Computed values

compound; space group; case; theory; remark; result; expt.
Cs3H2F; No. 71; -; mTASK; -; computed Eg^dir 6.575 eV; -
CO2; P42/mnm; at 3 GPa; HSE06+D3; without LO-TO splitting; maximum zone-center phonon frequency (no LO-TO splitting) 2440 cm^-1; CO2 (alpha-CO2 (cubic), Pa-3): highest zone-centre phonon = 2344 cm⁻¹ (film, 65 K, infrared transmission spectroscopy)